Relaxed structures from a DFT study of Bi on Ti's site in BaTiO3 (R3m)

They can include metastable forms and reference structures, such as a clean host or a free molecule. Learned potentials proposed many of the starting structures, and made any amorphous part.

A periodic cell (Ba12BiO36Ti11, charge -1), relaxed in DD-RSH-CAM with forces of up to 0.11 eV/Å left:
60
Lattice="-5.6797 6.5584 -4.6628 2.8399 8.198 4.6628 5.6797 6.5584 -4.6628" pbc="T T T"
O 1.606 12.178 -7.015
O -2.858 9.772 -6.894
O 2.855 9.754 -6.892
O 1.473 17.271 -6.913
Bi -0.001 13.119 -5.814
O -2.823 6.526 -4.585
O 2.824 6.511 -4.591
O 4.272 9.077 -4.605
Ba 2.882 11.474 -4.635
O -1.392 9.008 -4.518
O 1.411 8.992 -4.541
O 4.249 14.003 -4.539
O 2.863 16.41 -4.53
O 0.019 11.309 -4.432
O 1.561 14.037 -4.412
Ti 5.681 9.825 -3.596
Ti -0.003 9.74 -3.526
Ti 2.934 14.825 -3.544
O 4.083 5.617 -2.364
O 5.666 8.426 -2.388
Ba 0.005 3.306 -2.35
Ba -2.81 8.214 -2.339
Ba 2.812 8.231 -2.335
Ba 0.006 13.12 -2.286
Ba 5.675 13.116 -2.331
Ba 2.833 18.022 -2.347
O -1.354 5.784 -2.219
O 1.356 5.787 -2.225
O 0.005 8.191 -2.211
O -1.467 10.657 -2.212
O 1.472 10.663 -2.194
O 4.212 10.729 -2.24
O -2.857 13.083 -2.172
O 2.856 13.102 -2.191
O -1.399 15.612 -2.173
O 1.4 15.642 -2.192
O 4.288 15.612 -2.207
Ti -2.845 11.484 -1.264
Ti 0 16.408 -1.269
Ti 0.003 6.522 -1.231
Ti 2.847 11.521 -1.235
Ti 5.678 16.433 -1.237
Ba 2.8 4.912 0.005
Ba 0.009 9.872 -0.012
Ba 5.667 9.898 0.003
Ba 2.841 14.739 0.008
O 1.394 2.538 0.078
O -0.005 4.973 0.073
O 1.425 7.429 0.129
O 2.819 9.819 0.138
O -1.366 12.314 0.064
O 1.421 12.308 0.09
O 4.257 12.28 0.098
O 7.049 12.285 0.068
O 4.116 7.449 0.266
Ti -0.024 13.147 1.045
Ti 5.706 13.14 1.044
Ti 2.747 8.262 1.119
O 1.39 9.027 2.473
Ba 2.84 8.207 4.634
